Computed values

Compound	Space group	Case	Method	Mean atomic volume [Å3/atom]	experiment
Sc2O3	P63mc	at 12 GPa	CHGNet 0.3.0 (machine-learned potential)	10.6	Sc2O3 (Ia-3) at ambient pressure: volume 11.80 Å³/atom (diffraction)
LiNbIrAl	P-42m	+0.8% biaxial strain in the (100) plane	PET-MAD-S 1.6 (machine-learned potential)	14.8	-